Computed values

According to SCAN+rVV10, radium lanthanum molybdenum oxide (Ra₂LaMoO₆) (Fm3̄m) (-1.5% biaxial strain in (001), no Poisson relaxation) has a density of states within about 0.2 eV of the Fermi energy of 0.383 states/eV per atom, a ΔE vs. the undeformed cell of 8.572 meV/atom and a direction-averaged in-plane stress σip (positive for tension) of -5.565 GPa.
At the PBEsol level, manganese aluminum germanide (Mn₂AlGe) (I4mm) (cell parameters taken from Mn₂GaGe) shows a density of states within about 0.2 eV of the Fermi energy of 0.623 states/eV per atom and an average Fermi velocity of 2.072 10⁵ m/s.
At the rev-vdW-DF2 level, PtRuNi2Si2 (P4mm) shows a density of states within about 0.2 eV of the Fermi energy of 0.738 states/eV per atom.
According to PBEsol, CaMgAl (P-62m) (remark: doubtful) has a density of states within about 0.2 eV of the Fermi energy of 0.543 states/eV per atom.
According to PBEsol, yttrium iridium silicide (Y₂IrSi) (Amm2) has a density of states within about 0.2 eV of the Fermi energy of 0.682 states/eV per atom, an average Fermi velocity of 3.115 10⁵ m/s, a G_VRH of 33.24 GPa, a VRH-averaged elastic modulus E of 89.93 GPa, an orientationally averaged unscreened plasma frequency of 2.987 eV and a direction-averaged ρλ of 21.72 10⁻¹⁶ Ω m².
At the PBEsol level, rock-salt TiC (Fm-3m) (+2% uniaxial strain along [111], other dimensions held) shows a density of states within about 0.2 eV of the Fermi energy of 0.153 states/eV per atom, an average Fermi velocity of 5.428 10⁵ m/s, a ΔE vs. the undeformed cell of 5.849 meV/atom and a σ_uniaxial (tensile > 0) of 9.507 GPa.
According to r2SCAN, TaRu7 (P-6m2) has a density of states within about 0.2 eV of the Fermi energy of 0.839 states/eV per atom.
According to PBEsol, CoHf₂IrSi₄Zr₂ (C222) has a density of states within about 0.2 eV of the Fermi energy of 0.656 states/eV per atom, a spin polarization around the Fermi energy of -4.73 %, a G_VRH of 46.73 GPa, a VRH-averaged elastic modulus E of 127.8 GPa, a max. atomic spin moment ms of 0.817 μB and a Voigt-Reuss-Hill Poisson ratio ν_VRH of 0.368.
At the rVV10 level, B19 AuTi martensite (biaxially strained by +1.5% in the (001) plane) shows a density of states within about 0.2 eV of the Fermi energy of 0.968 states/eV per atom, an average Fermi velocity of 2.877 10⁵ m/s, a spin polarization around the Fermi energy of 20.70 %, a max. atomic spin moment ms of 0.698 μB, a ΔE vs. the undeformed cell of 3.988 meV/atom and a direction-averaged in-plane stress σip (positive for tension) of 2.553 GPa. When unstrained AuTi (orthorhombic Pmma) is measured, the ordered moment is 0.15 μB (for Ti, neutron diffraction).
According to HSE12+SOC, titanium tin telluride (TiSnTe₄) (P3m1) has a density of states within about 0.2 eV of the Fermi energy of 0.189 states/eV per atom.
According to r²SCAN+rVV10, cubic GaMn₂Ni has a density of states within about 0.2 eV of the Fermi energy of 0.943 states/eV per atom, an average Fermi velocity of 2.324 10⁵ m/s, a spin polarization around the Fermi energy of -68.71 % and a max. atomic spin moment ms of 4.023 μB.
According to r²SCAN+rVV10, L12 TiPt3 (Pm-3m) (at 8 GPa) has a density of states within about 0.2 eV of the Fermi energy of 0.351 states/eV per atom and an average Fermi velocity of 2.933 10⁵ m/s.
According to WC, HfZrAg2Cu2Al2 (P-4m2) (on the lattice of HfZrPd2Cu2Al2) has a density of states within about 0.2 eV of the Fermi energy of 0.331 states/eV per atom.
At the LDA level, cobalt platinum silicide (CoPtSi₄) (P4/mmm) (at 12 GPa) shows a density of states within about 0.2 eV of the Fermi energy of 0.202 states/eV per atom.
According to HSE06, intermetallic Pd₂CuIn (P4/mmm) has a density of states within about 0.2 eV of the Fermi energy of 0.215 states/eV per atom and an average Fermi velocity of 7.689 10⁵ m/s.
At the r2SCAN level, hafnium niobium carbide (HfNbC₂) (P6̄m2) shows a density of states within about 0.2 eV of the Fermi energy of 0.262 states/eV per atom, an average Fermi velocity of 6.401 10⁵ m/s, an orientationally averaged unscreened plasma frequency of 4.645 eV, a basal-plane Drude plasma energy ħω_p of 3.426 eV, a bare c-axis plasma frequency ωp,c of 6.423 eV and a direction-averaged ρλ of 15.55 10⁻¹⁶ Ω m².
According to HSEsol, 3R-NbS₂ (biaxially strained by +1% in the (0001) plane) has a density of states within about 0.2 eV of the Fermi energy of 0.772 states/eV per atom and an average Fermi velocity of 2.657 10⁵ m/s.
At the OFR2 level, intermetallic InSnBi (F4̄3m) shows a density of states within about 0.2 eV of the Fermi energy of 0.668 states/eV per atom and an average Fermi velocity of 8.984 10⁵ m/s.
At the TM level, TiHfSSe3 (P3m1) shows a density of states within about 0.2 eV of the Fermi energy of 0.128 states/eV per atom.
According to r2SCAN, WPdNi2Ge2 (P4mm) has a density of states within about 0.2 eV of the Fermi energy of 0.750 states/eV per atom.
At the WC level, Hf2ZrN (Cmmm) (+2.4% uniaxial strain along [010], other dimensions held) shows a density of states within about 0.2 eV of the Fermi energy of 0.484 states/eV per atom and an average Fermi velocity of 3.634 10⁵ m/s.
At the LAK level, titanium ruthenium carbide (TiRu₃C) (Pm3̄m) (cell parameters taken from ZrRu₃C) shows a density of states within about 0.2 eV of the Fermi energy of 0.300 states/eV per atom.
At the PBEsol level, Au (Fm-3m) (+3% uniaxial strain along [001], other dimensions held) shows a density of states within about 0.2 eV of the Fermi energy of 0.291 states/eV per atom, an average Fermi velocity of 13.24 10⁵ m/s, an orientationally averaged unscreened plasma frequency of 8.797 eV, a basal-plane Drude plasma energy ħω_p of 8.798 eV, a bare c-axis plasma frequency ωp,c of 8.795 eV and a direction-averaged ρλ of 8.524 10⁻¹⁶ Ω m². In the lab, unstrained Au (Fm-3m) shows a plasma energy of 8.6 eV (Drude model) and a plasma energy of 8.83 eV (optical constants).
At the r2SCAN level, palladium nickel germanide (PdNi₂Ge₄) (R3̄m) (+4.5% biaxial strain in (0001), no Poisson relaxation) shows a density of states within about 0.2 eV of the Fermi energy of 0.361 states/eV per atom, a ΔE vs. the undeformed cell of 53.50 meV/atom and a direction-averaged in-plane stress σip (positive for tension) of 11.10 GPa.